Computed values

We ran MS-B86bl on RhCu (space group Pm$\bar{3}$m) and found that its computed band gap is 0.00 eV.
We ran GW (G0W0 from r2SCAN) on ordered In$_{0.75}$Ga$_{0.25}$Se (space group R3m) and found that its computed band gap is 1.37 eV.
We ran r2SCANh on Cs$_4$BeAsP (space group R3m) and found that its computed band gap is 1.69 eV.
When Ti$_9$Hg$_3$CN$_2$ (space group P$\bar{3}$m1) (at the lattice parameters of Ti$_9$Zn$_3$CN$_2$) is calculated with HSE06, the computed band gap is 0.00 eV.
We ran MS2 on Ba$_3$MgTa$_2$O$_9$ (space group P$\bar{3}$m1) (at 9 GPa) and found that its computed band gap is 3.65 eV.
When GaNbCN (space group P-6m2) (on the lattice of ScNbCN) is calculated with GGA-PBEsol, the computed band gap is 0.00 eV.
We ran r²SCAN on SrAu3Pb (space group P4/nmm) and found that its computed band gap is 0.00 eV.
When MgCd3Se3Te (space group Pmm2) (-1% biaxial strain in the (001) plane) is calculated with HSE06, the computed band gap is 0.00 eV.
We ran B3LYP on Tl$_2$PbZn$_2$S$_4$ (space group C2/m) and found that its computed band gap is 2.32 eV.
When C$_{22}$H$_{10}$Cl$_4$N$_2$ (space group P$\bar{1}$) (at 4 GPa) is calculated with DD-RSH-CAM, the computed band gap is 2.67 eV.
We ran HSE06 on Au$_2$GaS$_3$ (space group Cc) and found that its computed band gap is 0.00 eV.
When PtRh3Al4 (space group Im-3m) (on the lattice of PtNi3Al4) is calculated with HISS, the computed band gap is 0.00 eV.
We ran GGA-PBEsol on WCu$_2$Al$_8$ (space group C2/m) (at the lattice parameters of WMo$_2$Al$_8$) and found that its computed band gap is 0.00 eV.
When Y$_3$GaO (space group Pm$\bar{3}$m) is calculated with PBEsol+SOC, the computed band gap is 0.00 eV.
We ran vdW-DF2 on Zr$_3$Ni$_4$Zn$_2$ (space group C2/m) and found that its computed band gap is 0.00 eV.
We ran r²SCAN on Sc$_8$ZrP$_6$ (space group R$\bar{3}$) (at 1.5 GPa) and found that its computed band gap is 0.00 eV.
When SrTlO$_6$Br (space group P312) (at the lattice parameters of SrTlO$_6$I) is calculated with DD-r2SCANH, the computed band gap is 3.12 eV.
We ran TASK on C$_2$H$_5$Cl (space group P2$_1$/c) (at 1 GPa) and found that its computed band gap is 6.96 eV.
When Hf$_2$VNiSi$_4$ (space group Pmm2) (at the lattice parameters of Hf$_2$TiNiSi$_4$) is calculated with LDA, the computed band gap is 0.00 eV.
When TaMoIrRh (space group Pmmm) is calculated with HSE06, the computed band gap is 0.00 eV.
When Mn$_2$Co$_3$Si (space group Cmmm) (+3% isotropic strain within the (001) plane) is calculated with BEEF-vdW, the computed band gap is 0.00 eV.
When Cu$_5$Ni$_3$ (space group Cmmm) is calculated with PBEsol+DMFT, the computed band gap is 0.00 eV.
We ran GGA-PBEsol on L12 ErPt$_3$ and found that its computed band gap is 0.00 eV.
As measured, YNi4B (P6/mmm) at ambient pressure has a band gap of 0 eV (a metal, no gap). We ran r²SCAN on YNi$_4$B (space group P6/mmm) (at 2.5 GPa) and found that its computed band gap is 0.00 eV.
When CoNi$_2$Al$_8$ (space group P$\bar{1}$) is calculated with HSE06, the computed band gap is 0.00 eV.
When C3H5NS2 (space group P-1) is calculated with DD-RSH-CAM, the computed band gap is 5.38 eV.
We ran HSE06 on Ga$_3$N$_2$As (space group R3) (at 3 GPa) and found that its computed band gap is 0.59 eV.
When SiGe3 (space group I-42d) is calculated with GGA-PBEsol, the computed band gap is 0.43 eV.
We ran HSE06 on MnRu4Sn3 (space group I4/mmm) and found that its computed band gap is 0.00 eV.
We ran v2-sregTM on SrCu$_2$O$_3$ (space group Pmmn) (+1.6% biaxial strain in (010), no Poisson relaxation) and found that its computed band gap is 0.00 eV.
When Sc3Hf2TaPt6 (space group Cmmm) is calculated with GGA-PBEsol, the computed band gap is 0.00 eV.
We ran HSE06+D3(BJ) on CH$_7$B$_3$O (space group P$\bar{1}$) and found that its computed band gap is 5.61 eV.